First-principles data

In the lab, Cr2N (P-31m) shows a = 4.811 Å (hexagonal). According to r2SCAN0, dichromium nitride (P-31m) has a unit-cell edge length a of 5.015 angstrom and a c lattice constant of 4.666 angstrom. As measured, BP (F-43m) has a zone-centre LO phonon of 103.4 meV (zincblende, 300 K, Raman). According to HSEsol, cubic boron phosphide has a maximum Gamma-point phonon wavenumber with the LO-TO correction of 855 1/cm and a longitudinal-optical (LO) phonon frequency at the Brillouin zone center of 855 1/cm. In experiments on Cr2ZnSe4 (Fd-3m), the saturation moment per atom is 0.8571 μB (spinel, 2 K, magnetisation). At the BLYP level, spinel Cr2ZnSe4 shows a magnetic moment per atom of 0.86 μB per atom. At the MS2 level, BiTeI (P3m1) shows a volume of 39.5 A^3/atom. In experiments on Sm2O3 (C2/m), the volume is 14.97 Å³/atom (diffraction). According to revPBE, B-type samarium oxide has a volume of 15.6 A^3/atom. Measurements on Li2S (Fm-3m) find a formation enthalpy of -441.4 kJ/mol (298.15 K). At the BLYP level, antifluorite lithium sulfide shows a ΔEf of -1.50 eV/atom. Experiment gives GaAs (F-43m) a formation enthalpy of -71 kJ/mol (298 K). At the B3LYP level, gallium arsenide shows a ΔEf of -0.46 eV/atom. Experiment gives MnCl2 (R-3m) a formation enthalpy of -482 kJ/mol (298 K). According to revPBE+D3, CdCl2-type manganese(II) chloride (remark: D3 may have made this false) has a ΔEf of -1.32 eV/atom. Experimentally, PbS (Fm-3m) has a Debye temperature of 227 K (cubic, single crystal). At the r2SCANh level, galena (PbS) (Fm-3m) shows a TD of 234 K. In the lab, InSc3 (P63/mmc) shows a = 6.421 Å (Ni3Sn type). At the optB88-vdW level, hexagonal InSc3 shows a unit-cell edge length a of 6.362 angstrom and a c lattice constant of 5.192 angstrom. Experiment gives NiTiO3 (R-3) a volume of 10.08 Å³/atom (diffraction). According to PET-OMATPES (a learned potential that was trained on r2SCAN), at its own relaxed structure and not DFT's, ilmenite nickel titanate has a volume of 10.0 A^3/atom. In the lab, ZrSe2 (P-3m1) shows a band gap of 1.18 eV. At the HISS level, 1T-ZrSe2 (P-3m1) (on the r2SCAN+rVV10 structure) shows a computed VBM–CBM gap of 1.28 eV. In the lab, PbF2 (Fm-3m) shows a bulk modulus of 61 GPa (fluorite). At the RPA level, PbF2 (Fm-3m) (on the r2SCAN structure) shows a compression modulus of 78 GPa. According to r2SCAN meta-GGA, Nb4Sr5O15 (P-3c1) (remark: of the electrons alone, at long wavelengths) has a refraction index of 2.12 and a Δn of 0.139. Experimentally, Fe2TiO4 (ulvöspinel, Fd-3m) has a formation enthalpy of -1493.8 kJ/mol (298.15 K). According to DFT-LDA, Fe2TiO4 (Imma) has a ΔEf of -2.04 eV/atom. At the PET-OMat (a learned potential that was trained on PBE), at its own relaxed structure and not DFT's level, L21 SnTiRu2 shows a volume of 15.6 A^3/atom. According to vdW-DF3-opt2, Tl2BiP2S7 (C2/c) has a unit-cell edge length a of 23.047 angstrom, a b of 6.684 angstrom, a c lattice constant of 18.383 angstrom and a crystallographic angle β of 121.02 degrees. When Bi2Pb3S6 (Cmcm) is measured, the volume is 25.89 Å³/atom (diffraction). At the optB86b-vdW level, lillianite (Bi2Pb3S6) shows a volume of 25.9 A^3/atom. Experimentally, TiPtSn (F-43m) has a volume of 19.48 Å³/atom (diffraction). According to LAK, half-Heusler TiPtSn (F-43m) has a volume of 20.4 A^3/atom. Experiment gives AgInSe2 (I-42d) a formation enthalpy of -241.8 kJ/mol. According to DFT (PBEsol), tetragonal silver indium selenide has a ΔEf of -0.37 eV/atom. According to vdW-DF3-opt2, manganese metagermanate (Pbca) has a computed VBM–CBM gap of 0.25 eV. According to PBE+D3, rhombohedral chromium tribromide (remark: D3 may have made this false; the highest polar mode's) has a TO phonon frequency at Γ of 295 1/cm. In the lab, GaSm4SbS9 (Aea2) shows a band gap of 2.23 eV (orthorhombic). At the CAM-B3LYP level, GaSm4SbS9 (Aea2) (with r2SCAN cell and atomic positions) (remark: 4f levels left out) shows a computed Eg^dir of 5.92 eV. In the lab, GaPtMn (P63/mmc) shows a saturation moment per atom of 0.8767 μB (Ni2In type, powder, 4 K, VSM magnetometry). At the r2SCANh level, hexagonal GaPtMn (P6_3/mmc) shows a magnetic moment per atom of 1.42 μB per atom.